Computed values

At the r2SCAN meta-GGA level, Ca2ZnSi2O7 (P-421m) shows a high-frequency dielectric constant of 2.88.
According to RPBE, Ta<sub>2</sub>AlC MAX phase has an average volume per atom of 14.7 Å³ per atom.
Experimentally, NaBePO4 (P21/c) has a refractive index of 1.558 (beryllonite, at 589 nm, monoclinic mineral) and a size of the birefringence of 0.009 (beryllonite, single crystal, at 589 nm). According to r2SCAN0, beryllonite (sodium beryllium phosphate) (remark: of the electrons alone, at long wavelengths) has a real part of the refractive index of 1.53 and a birefringence Δn of 0.00930.
According to r2SCAN+rVV10, alpha-tungsten disilicide has a cohesive energy per atom of 6.34 eV/atom.
At the revTPSS level, reedmergnerite (NaSi<sub>3</sub>BO<sub>8</sub>) shows a stiffness matrix element C33 of 104 GPa, a stiffness matrix element C44 of 54.9 GPa and a stiffness matrix element C66 of 34.3 GPa.
Measurements on Co3S4 (Fd-3m) find a volume of 14.91 Å³/atom (diffraction). According to r2SCAN+D3, tricobalt tetrasulfide (Fd-3m, #227) has an average volume per atom of 14.8 Å³ per atom.
According to revTPSS, skutterudite cobalt triarsenide has a ΔH<sub>f</sub> of -0.32 eV/atom.
At the BLYP level, C15 GdIr<sub>2</sub> shows a μ<sub>spin</sub>(Gd) of 6.95 μ_B.